Simulation summary

PbCaH4 (Pmn21) / DFT (PBE) (remark: doubtful: the gap is so narrow that the bands may be crossed or inverted) / computed band gap: 0.04 eV
NaLiAl2O4 (C2/m), +3.6% shear strain between [001] and [010] / HSE06@PBE / computed band gap: 7.37 eV
monoclinic HfSSe (C2/m, no. 12), [010]–[100] shear strain: +3.6% / r2SCAN+rVV10 / computed band gap: 0.84 eV
trigonal CGe2Sn (P3m1, no. 156) / DFT (LDA) / computed band gap: 0.00 eV
Ga5Al3N8 (Cm) / DFT (PBEsol) / computed band gap: 2.63 eV
monoclinic GeRb2Se3 (C2/m, no. 12), (001) biaxial strain, ε∥ = +3%, ε⊥ = 0 / DFT (LDA) / computed band gap: 1.42 eV
CoAg3Cu2Sn6 (P-3m1), +3% uniaxial strain along [11-20], other dimensions held / DFT (LDA) / computed band gap: 0.00 eV
rhombohedral scandium gallium aluminum oxide Sc2GaAlO6 (R3, no. 146), using the In2GaAlO6 cell parameters / DFT (PBEsol) / computed band gap: 3.73 eV
orthorhombic indium aluminum nitride In2AlN3 (Cmc21, no. 36), under uniaxial strain of -3% in the [010] direction / hybrid DFT (HSE06) / computed band gap: 2.04 eV
orthorhombic lead titanate (Amm2, no. 38) / PBE+SOC / computed band gap: 2.19 eV
tetragonal barium zirconium niobium oxide Ba2ZrNbO6 (P4/mmm, no. 123), under uniaxial strain of -1.5% in the [001] direction / revPBE / computed band gap: 0.00 eV
Mo2S3Se, sheet, biaxially strained in plane by -1.2% / MS2 / computed band gap: 1.71 eV
monoclinic Ge2S5Sb2 (Cm, no. 8), under biaxial strain of +2% in the (001) plane / DFT (r2SCAN) (remark: doubtful: the cells may differ in a second way, such as a distortion that only some of them made, so their differences needn't come from the stated change) / computed band gap: 0.45 eV
rhombohedral C2GePb2 (R3m, no. 160) / optB88-vdW / computed band gap: 0.00 eV
tetragonal magnesium zinc oxide MgZn2O3 (I-4m2, no. 119), (001) biaxial strain, ε∥ = +2.4%, ε⊥ = 0 / DFT (r2SCAN) / computed band gap: 1.85 eV [measured: MgZn2O3 (alloy, P63mc): band gap = 3.99 eV (film, optical transmission)]
orthorhombic zirconium disulfide (Pbcn, no. 60) / revPBE / computed band gap: 0.65 eV [measured: ZrS2 (phase not stated): band gap = 1.68 eV (indirect)]
monoclinic B3Ni4 / DFT (r2SCAN) / computed band gap: 0.00 eV
rhombohedral lithium magnesium manganese oxide Li2MgMn3O8 (R-3m, no. 166) / DFT (PBE) / computed band gap: 0.98 eV
cubic tin nitride (I-43d, no. 220) / DFT (r2SCAN) / computed band gap: 0.54 eV [measured: Sn3N4 (γ, spinel, Fd-3m): band gap = 1.55 eV]
orthorhombic lanthanum nickel gallium arsenide La2Ni2GaAs (Imm2, no. 44) / DFT (LDA) / computed band gap: 0.00 eV
Pt3NiGeSi3 (Pm), +2% uniaxial strain along [100], other dimensions held / RPBE / computed band gap: 0.00 eV
TiHfO4 (Cmmm), +0.8% biaxial strain in the (001) plane / DFT (PBEsol) / computed band gap: 2.13 eV [measured: TiHfO4 (orthorhombic, Pbcn): optical gap = 3.42 eV (film, as deposited, indirect allowed transition, XPS Hf:Ti 0.48:0.52, optical absorption)]
monoclinic Ge2MgN4Sn (Cm, no. 8) / vdW-DF / computed band gap: 0.93 eV
orthorhombic GeO8SiZr2 (Cmmm, no. 65) / DFT (PBE) / computed band gap: 1.25 eV